Calculated properties

Within PET-MAD, harmonic, on a structure that the potential relaxed and DFT didn't, RhZrSbSe5 (space group C2/m, no. 12) is found to have a lowest Γ-point optical phonon frequency from a machine-learned potential (negative if imaginary) of 26 cm⁻¹, a maximum phonon frequency at Γ from a machine-learned interatomic potential (no NAC) of 279 cm⁻¹, a lowest phonon frequency at cell-doubling wavevectors from a machine-learning potential (negative if imaginary) of 10 cm⁻¹, a largest imaginary phonon frequency from a machine-learning potential (given as negative, 0 if none) of 0 cm⁻¹, a highest phonon frequency from a machine-learned interatomic potential of 281 cm⁻¹ and a MLIP-predicted mean phonon wavenumber of 144 cm⁻¹.
The (111) surface of NbMnFeAl (space group F-43m) was studied in r²SCAN, where its γ_surf equals 2.24 J/m^2.
Within r²SCAN, the (110) MnCo2As surface (space group I-4m2, no. 119) is found to have a γ_surf of 0.98 J/m^2.
Ni2GaAl3As2 (space group P3m1, no. 156) (spin polarisation off) was studied in r²SCAN, where its mass density equals 4.84 g/cm^3, its cohesion energy equals 3.91 eV per atom and its density of states at the Fermi level equals 0.326 per eV per atom.
Within r2SCAN+DMFT at 600 K with a fixed double counting, paramagnetic, Nb4SiC2 (space group Cmcm, no. 63) is found to have a DMFT bandgap E_g in the PM phase of 0.0 eV, a DMFT mass renormalization of 1.07, a Sommerfeld coefficient γ per formula unit from DMFT of 6.0 mJ/(mol K²), a max. local √⟨m_z²⟩ (DMFT) of 1.68 Bohr magnetons and a largest screened local moment along one axis from paramagnetic DMFT of 0.08 Bohr magnetons.
Within HSE, KCdOF (space group P63mc) is found to have a calculated E_gap of 2.73 eV.
Within r²SCAN, the (311) FeNi2 surface (space group Cmcm, no. 63) is found to have a γ_surf of 2.29 J/m^2.
Y2Cr3Sn5 (space group Pmma, no. 51) was studied in r²SCAN, where its V/N equals 22.5 A^3/atom.
CuFeInO4 (space group P2_1/m, no. 11) was studied in r2SCAN+U, where its V/N equals 11.7 A^3/atom.
Ba2La2NiAs4 (space group P2_1/m, no. 11) was studied in r²SCAN, where its net magnetic moment μ equals 0.00 μ_B/atom.
SrZnS2 (space group P63mc) was studied in r²SCAN, where its net magnetic moment μ equals 0.00 μ_B/atom.
Within r2SCAN+rVV10, Mg2BiI (space group I-42d, no. 122) is found to have a modulus of rigidity of 7 GPa and a modulus of elasticity in tension of 19 GPa.
As measured, Mn(NH2)2 (I41/acd) has a volume of 9.42 Å³/atom (diffraction). Mn(NH2)2 (space group P4_2/nmc, no. 137) was studied in r2SCAN+rVV10, where its V/N equals 8.6 A^3/atom.
Mg3Ti5N4 (space group P6_3/mmc, no. 194) was studied in r²SCAN, where its modulus of rigidity equals 86.6 GPa and its modulus of elasticity in tension equals 211 GPa.
Sr2YBiO6 (space group Pn-3, no. 201) was studied in DD-RSH-CAM with spin-orbit coupling, where its calculated E_gap equals 5.44 eV.
CuNi2S4 (space group Fd-3m, no. 227) was studied in r²SCAN, where its maximum on-site magnetic moment equals 0.51 Bohr magnetons, its μ_0M_s equals 0.11 T, its magnitude of the spin polarization at the Fermi level equals 91 % and its energy of the lowest non-ferromagnetic order relative to the ferromagnetic state equals 17 meV per magnetic atom.
Within r2SCAN+U, Ti3Os2O10 (space group P4_2/mnm, no. 136) is found to have a formation energy per atom of -2.41 eV per atom.
Within r²SCAN, Fe5GaGe2 (space group I4/mmm) is found to have a net magnetic moment μ of 1.68 μ_B/atom.
Within r²SCAN, the (011) Cs2Au3 surface (space group Immm, no. 71) is found to have a γ_surf of 0.24 J/m^2.
When CuGeO3 (Pmma) is measured, the density is 5.1 g/cm³ (300 K). CuGeO3 (space group Pbcm) was studied in r2SCAN+U, where its mass density equals 5.08 g/cm^3.
Within r2SCAN+rVV10, ZrMo2O7 (space group Cmmm, no. 65) is found to have a formation energy per atom of -2.41 eV per atom.
Within r²SCAN, the (010) LaOsO4 surface (space group Cmc2_1, no. 36) is found to have a γ_surf of 0.73 J/m^2.
Within r²SCAN, Ba2Mn2Cu5Ge2As2 (space group I4/mmm, no. 139) is found to have a net magnetic moment μ of 0.00 μ_B/atom.
Within r²SCAN, the (010) surface of Ni2Th7N5 (space group Cmmm) (no spin) is found to have a γ_surf of 1.05 J/m^2.
Within r²SCAN, RhB (space group P63/mmc) is found to have a net magnetic moment μ of 0.00 μ_B/atom.
VSn (space group P6/mmm) was studied in r²SCAN, where its maximum on-site magnetic moment equals 1.76 Bohr magnetons, its μ_0M_s equals 0.12 T, its magnitude of the spin polarization at the Fermi level equals 12 % and its energy of the lowest non-ferromagnetic order relative to the ferromagnetic state equals -95 meV per magnetic atom.
BeSiN2 (space group Pmc21) was studied in AFQMC on the volume (against r2SCAN), where its volume correction ΔV/V from AFQMC equals 0.6 %.
Within r²SCAN, Na4WSe4S (space group P21/c) is found to have a mass density of 3.77 g/cm^3, an energy above the lowest-energy combination of other phases of 40 meV per atom and a cohesion energy of 3.50 eV per atom.
Within r²SCAN, Ni4Mn3Fe2Si3O16 (space group R3m, no. 160) is found to have a mass density of 5.09 g/cm^3, an energy above the lowest-energy combination of other phases of 63 meV per atom and a cohesion energy of 5.46 eV per atom.
TiVO4 (space group Cm, no. 8) was studied in HSE, where its mass density equals 4.04 g/cm^3.
CrHfTe4 (space group P2/m) was studied in r2SCAN+rVV10, where its mass density equals 7.20 g/cm^3, its energy above the lowest-energy combination of other phases equals 31 meV per atom, its cohesion energy equals 4.06 eV per atom and its density of states at the Fermi level equals 0.36 per eV per atom.
Within HSE, NaFeSe2 (space group P1, no. 1) is found to have a calculated direct gap E_g^dir of 1.72 eV.